Q: What does r2SCAN meta-GGA give for 6H-SrMnO3?
A: The formation energy per atom is -2.62 eV/atom.

Task: estimate the r2SCAN meta-GGA result for Sr6ZrO8 in Fm-3m.
Answer: crystal density 4.74 g/cm³, energy above the lowest-energy combination of other phases 19 meV per atom and cohesive energy (E_coh) 5.77 eV/atom

Task: estimate the r2SCAN meta-GGA result for a neutral vacancy on the O sublattice in calcite-type GaBO3.
Answer: change in net spin moment caused by a single vacancy 0.00 μB

Task: estimate the r2SCANh result for Cu18Sc17RhO36 in P-3m1.
Answer: volume 12.6 A^3/atom

Q: What does r2SCAN meta-GGA give for the (104) surface of DyPt2Ge2 in I4/mmm (remark: perhaps lowered by a distortion)?
A: The surface formation energy is 0.87 J m⁻².

Q: What does r2SCAN meta-GGA give for Gd5Y3O12 in I212121 (remark: the magnetic order is undecided)?
A: The net magnetic moment μ is 0.35 Bohr magnetons per atom.

Q: What does r2SCAN+U give for Ba2HoCu2CoO7 in Pmmm?
A: The rigidity modulus is 63 GPa and the elastic modulus (E) is 161 GPa.

Task: estimate the the study of a defect (r2SCAN, against HSE06's band edges, with one trapped carrier's self-interaction removed) result for Y-site Cd in beta-YF3.
Answer: defect formation energy (DFE) with E_F at the center of the band gap, under defect-favoring growth conditions -1.60 eV

Task: estimate the r2SCAN+D4 result for 1T-TiS2.
Answer: volume 19.5 A^3/atom
As measured, it has a volume of 19.14 Å³/atom (diffraction).

Task: estimate the DD-RSH-CAM with spin-orbit coupling result for MgBe2Se3 in Cmc21.
Answer: calculated band gap 4.83 eV

Task: estimate the the study of a defect (r2SCAN+rVV10, against HSE06's band edges) result for Cu-site Cr in Cu2Ga2Te3S in C2.
Answer: defect formation energy (DFE) with E_F at the center of the band gap, under defect-favoring growth conditions 1.44 eV

Q: What does r2SCAN meta-GGA give for C6H9AsO6 in R3c?
A: The volume is 10.8 A^3/atom.
Experiment gives it a volume of 11.02 Å³/atom (diffraction).